LaScNi₂Sn₂ in P3̄m1, under 1 GPa
functional: DFT (r2SCAN)
lowest zone-centre optic mode frequency (negative when imaginary): 91.96 cm^-1

PSeCl in R3m
functional: r2SCAN+D3(BJ)
formation energy from the elements: -0.2 eV/atom

W₂CoPt in Pmm2
functional: vdW-DF-cx
remark: doubtful: it includes the strain energy of another functional's geometry
formation energy from the elements: -0.1 eV/atom

Ti₄Zn in I4/mmm, +1.2% (100) biaxial strain
functional: HSEsol
computed bandgap: 0.0 eV

YZnP in P6̄m2
functional: DFT (LDA)
mean density of states in a window of roughly ±0.2 eV centred on EF: 0.120 states/eV per atom

CsKRb₂Mg₄P₄ in I4mm
functional: DFT (PBEsol)
low-frequency dielectric constant: 12

ordered In₀.₈Ga₀.₂As in I4̄
functional: DFT (r2SCAN)
formation energy from the elements: -0.4 eV/atom

MoP₂ in C2/m
functional: DFT (r2SCAN)
mean density of states in a window of roughly ±0.2 eV centred on EF: 0.224 states/eV per atom

LaAg₅ in F4̄3m
functional: vdW-DF-cx
formation energy from the elements: -0.2 eV/atom

CdSe in R3m, lattice parameters set to CdS values
functional: DFT (PBEsol)
remark: without LO-TO splitting
highest-frequency Γ mode without LO–TO splitting: 232 cm^-1

Ca2MnO3 in Immm
functional: rMS-RPBEl
mean density of states in a window of roughly ±0.2 eV centred on EF: 0.164 states/eV per atom
spin polarization near the Fermi level: -9.50 %
largest single-site spin moment (m_max): 3.083 μ_B

TiReSSe₃ in P3m1
functional: DFT (PBEsol)
mean density of states in a window of roughly ±0.2 eV centred on EF: 0.682 states/eV per atom
spin polarization near the Fermi level: 49.99 %
largest single-site spin moment (m_max): 0.658 μ_B

BaSrAlNbO₆ in F4̄3m
functional: PET-OMAD-S (machine-learned potential)
remark: doubtful: the cell and its end members may not have kept one structure
enthalpy of mixing ΔH_mix from the Fm3̄m end members Sr₂AlNbO₆ and Ba₂AlNbO₆: 7.088 meV per atom

As₅P₃ in P1
functional: r2SCAN+D3(BJ)
ω_max(Γ) of the simulation cell: 372.4 cm^-1
enthalpy of mixing ΔH_mix with respect to pure Cmce phosphorus and Cmce arsenic: 36.21 meV per atom

Sr3CaMg2 in P4/mmm
functional: vdW-DF3-opt1
mean density of states in a window of roughly ±0.2 eV centred on EF: 0.994 states/eV per atom

K₂CaPbBr₆ in R3
functional: PET-OMAD-S (machine-learned potential)
remark: without LO-TO splitting
highest-frequency Γ mode without LO–TO splitting: 179 cm^-1

BiSeI in C2/m
functional: rVV10
formation energy from the elements: -0.6 eV/atom
observed: BiSeI (Pnma): formation enthalpy = -103 kJ/mol (at 298 K, by electromotive force measurements)

YGaV₂O₈ in I4̄
functional: SevenNet-0 (machine-learned potential)
remark: without LO-TO splitting
highest-frequency Γ mode without LO–TO splitting: 797 cm^-1

C15 TiCo₂, +3% (110) biaxial strain
functional: DFT (PBEsol)
remark: without LO-TO splitting
highest-frequency Γ mode without LO–TO splitting: 372 cm^-1

Mg₄GeSe₂S₃ in Cm
functional: DFT (r2SCAN)
average volume per atom: 19 A^3/atom

Cu₂GeS₃ in P31m
functional: DFT (r2SCAN)
formation energy from the elements: -0.3 eV/atom
observed: Cu2GeS3 (Cc): formation enthalpy = -214 kJ/mol (by electromotive force measurements)

MgC2 in P42/mnm, -0.8% biaxial strain in the (110) plane
functional: HLE17
computed Eg (direct): 3.599 eV

Co₂Ga₂Ge in P3̄m1
functional: SevenNet-0 (machine-learned potential)
formation energy from the elements: -0.3 eV/atom

BaRu in P6₃/mmc
functional: DFT (r2SCAN)
average volume per atom: 30 A^3/atom